formula & symmetry & system & theory & remark & volume [Å³/atom] & observed \\
\hline
trigonal magnesium zinc oxide (MgZn₅O₆) & #164 & -0.5% [0001] uniaxial strain & r²SCAN & - & 9.6 & - \\
SiC & I212121 & +0.5% biaxial strain in the (001) plane & r²SCAN & - & 11.1 & unstrained SiC (R3m): volume = 10.36 Å³/atom (diffraction) \\
LuSeF & P4/nmm & - & rev-vdW-DF2 & - & 16.8 & - \\
hexagonal manganese germanium nitride & #194 & - & HSE & doubtful & 10.6 & - \\
tetragonal Hf₂GeAs₃ & #115 & - & vdW-DF3-opt1 & - & 18.4 & - \\
orthorhombic intermetallic Pd₉AlIn₂ & #71 & (001) plane strained biaxially by +2.4% & HSEsol & - & 15.3 & - \\
orthorhombic intermetallic Hf₃Ru₆In₂Ga & #71 & - & r2SCAN+SOC & - & 16.1 & - \\
W & P6/mmm & - & r2SCAN-L & - & 16.5 & W (Im-3m): volume = 15.85 Å³/atom (diffraction) \\
MoNiAl2 & P4/mmm & - & MS2 & - & 13.5 & - \\
NaLi2KI4 & I-42m & - & r2SCAN+SOC & - & 41.8 & - \\
orthorhombic intermetallic HfNb₂Rh₆Zn₃ & #71 & - & PET-OMat-S (machine-learned potential) & - & 15.2 & - \\
TiVAl2 & P4/mmm & - & HSE & - & 15.0 & - \\
Y2Au2Sn & Immm & - & r²SCAN & - & 23.7 & - \\
tetragonal intermetallic Ta₅Ni₂ & #139 & - & HSE & - & 15.9 & - \\
triclinic CdInAlSe₃Te & #1 & +3.6% [100] uniaxial strain & PET-OMat-S (machine-learned potential) & - & 30.5 & - \\
tetragonal intermetallic PtAu & #123 & (3,3) superlattice & PET-MAD-S 1.6 (machine-learned potential) & - & 16.5 & - \\